| Crystal | Symmetry | Case | Functional | Remark | Result | lab value |
|---|---|---|---|---|---|---|
| tetragonal NbPd2Al | P4/mmm | P = 6 GPa | r2SCAN | - | length of lattice vector a 2.834 Å; unit-cell edge length c 7.289 Å; volumetric mass density 9.434 g/cc; mean distance to the closest neighbouring atom 2.628 Å; minimum first-shell distance around Al 2.559 Å; longest center-to-vertex distance in the Al coordination polyhedron 2.834 Å | - |
| zinc-blende GaSb | - | [001], [110] shear strain component = +3.6% | r2SCAN | - | mean distance to the closest neighbouring atom 2.635 Å; minimum first-shell distance around Sb 2.635 Å; longest center-to-vertex distance in the Sb coordination polyhedron 2.677 Å | - |
| Ta2Si | I4/mcm | -3% biaxial strain in the (001) plane | PBEsol | - | cell volume per atom 15.4 Å³/atom | - |
| tetragonal SrAgBi | I41md | P = 2 GPa | r2SCAN | - | N(E) within ~0.2 eV of EF 0.213 states/eV per atom | - |
| monoclinic LiMnCl6 | C2/m | - | rVV10 | - | cell volume per atom 22.1 Å³/atom | - |
| trigonal AgInRuH6 | P312 | - | PBEsol | doubtful: the gap is so narrow that the bands may be inverted | CBM effective mass 0.59 mₑ | - |
| rhombohedral Sn3Si4C3 | R3m | +1% (0001) biaxial strain | PET-OMat-S (machine-learned potential) | without LO-TO splitting | highest phonon wavenumber at q = 0 (without LO–TO splitting) 821 cm-1 | - |
| tetragonal CaSc2In3 | P4/mmm | - | r2SCAN | - | calculated Eg 0.00 eV | - |
| cubic BaSrAgBi | F-43m | P = 6 GPa | r2SCAN | - | length of lattice vector a 7.859 Å; volumetric mass density 7.415 g/cc; mean distance to the closest neighbouring atom 3.403 Å; minimum first-shell distance around Ba 3.403 Å; longest center-to-vertex distance in the Ba coordination polyhedron 3.403 Å; volumetric change -13.07 % | - |
| monoclinic ordered In0.5Ga0.5S0.5Se0.5 | Cm | - | rev-vdW-DF2 | - | compression modulus 30 GPa | - |
| trigonal In3Al2GaSb6 | P31m | +1.5% biaxial strain parallel to (0001), zero out-of-plane strain | SevenNet-0 (machine-learned potential) | - | lowest optical phonon frequency at Γ (imaginary shown as negative) 44.37 cm-1 | - |
| hcp Cd | - | P = 6 GPa | optB86b-vdW | doubtful: the k-mesh, or the interpolation on it, may be too coarse | basal-plane ρλ 10.59 10⁻¹⁶ Ω m²; product of resistivity and electron mean free path along the c direction 7.274 10⁻¹⁶ Ω m² | - |
| monoclinic LiNb3O8 | C2/c | - | TPSSh | - | calculated Eg 3.90 eV | LiNb3O8 (P21/c): band gap 3.89 eV (powder, optical absorption edge) |
| InGa2Al2As5 | Imm2 | - | r2SCAN | - | directionally averaged hole effective mass (harmonic mean) 0.191 mₑ; G_VRH 42.01 GPa; Hill-averaged Young's modulus 105.2 GPa; VRH Poisson's ratio 0.252; empirically estimated Vickers hardness 6.343 GPa | - |
| TaB | Cmcm | +1.5% shear strain between [100] and [010] | MACE-MPA-0 (machine-learned potential) | - | lowest optical phonon frequency at Γ (imaginary shown as negative) 162.1 cm-1 | - |
| trigonal CuAsSe | P-3m1 | - | r2SCAN | without LO-TO splitting | highest phonon wavenumber at q = 0 (without LO–TO splitting) 261 cm-1 | - |